First-principles data

[r2SCAN] sphalerite (ZnS): mean atomic volume = 19.6 Å³/atom; vs experimental value: volume 19.84 Å³/atom (diffraction)
[AM05] ordered Sn₀.₂₅Ge₀.₂₅Si₀.₅O₂ [Cmm2, No. 35]: mean atomic volume = 9.4 Å³/atom
[rigid-ion Morse (force field)] MgZn5O6 [Cm], +1.2% uniaxial strain along [100]: mean atomic volume = 11.7 Å³/atom
[r2SCAN] ordered TiGe₀.₅Si₀.₅ [C222, No. 21]: mean atomic volume = 16.5 Å³/atom
[PET-OMat-S (machine-learned potential)] NiAl₇ [P6̄m2, No. 187], +2.25% isotropic strain within the (0001) plane: mean atomic volume = 15.8 Å³/atom
[PW91] SnGe [P63/mmc]: mean atomic volume = 25.0 Å³/atom
[PBE] Sr₂SnZrO₆ [Pmm2, No. 25]: mean atomic volume = 14.3 Å³/atom
[PET-MAD-S 1.6+D3(BJ) (machine-learned potential)] Ga8Te3Se3S2 [Pm]: mean atomic volume = 25.9 Å³/atom
[r2SCAN] rock-salt ZnO [Fm3̄m, No. 225]: mean atomic volume = 9.8 Å³/atom; vs experimental value: ZnO (P63mc): volume 11.90 Å³/atom (298 K, diffraction)
[PBEsol] AgPd2AuIn2 [P3m1]: mean atomic volume = 17.1 Å³/atom
[PBE] TiCoNiSi₆ [I4mm, No. 107], uniaxial strain ∥ [100]: +3%: mean atomic volume = 14.5 Å³/atom
[r2SCAN] Ge2HfNbO6 [I4mm], at 6 GPa: mean atomic volume = 12.8 Å³/atom
[AM05] SrFe₂TiO₆ [R32, No. 155] (remark: not the ground state): mean atomic volume = 10.5 Å³/atom
[PBE] Sm₆Hf₃W₄Ni [P6₃/mmc, No. 194]: mean atomic volume = 23.1 Å³/atom
[r2SCAN] ordered Ge₀.₅Sn₂.₅N₄ [F4̄3m, No. 216], uniaxial strain ∥ [001]: -1.5%: mean atomic volume = 12.6 Å³/atom
[PBE+U] BaCo2Si2O8 [P1]: mean atomic volume = 15.6 Å³/atom
[PET-OMAD-S+D3(BJ) (machine-learned potential)] HfAsI [P3m1], +2% biaxial strain in the (0001) plane: mean atomic volume = 26.3 Å³/atom
[PBEsol] SnS [Pnma], +2% uniaxial strain along [001]: mean atomic volume = 23.6 Å³/atom; vs experimental value: unstrained SnS (Pnma): volume 24.54 Å³/atom (diffraction)
[rev-vdW-DF2] ordered In₀.₈₇₅Ga₀.₁₂₅Te₀.₅Se₀.₅ [Pm, No. 6], uniaxial strain ∥ [100]: +2%: mean atomic volume = 32.6 Å³/atom
[PET-MAD-S 1.6 (machine-learned potential)] ordered Ge₀.₉Si₀.₁ [R3m, No. 160], -1.5% isotropic strain within the (101̄0) plane: mean atomic volume = 22.2 Å³/atom
[r2SCAN] Rb₄Pd₃Ni₃S₈ [C2, No. 5], +2% isotropic strain within the (001) plane: mean atomic volume = 24.3 Å³/atom
[PBEsol] Pt2Co2SiTi3 [Pm]: mean atomic volume = 13.8 Å³/atom
[PBE] InPb [R3̄m, No. 166]: mean atomic volume = 30.0 Å³/atom
[GFN1-xTB (tight binding)] Si₃Ge₂Sn [Imm2, No. 44]: mean atomic volume = 24.2 Å³/atom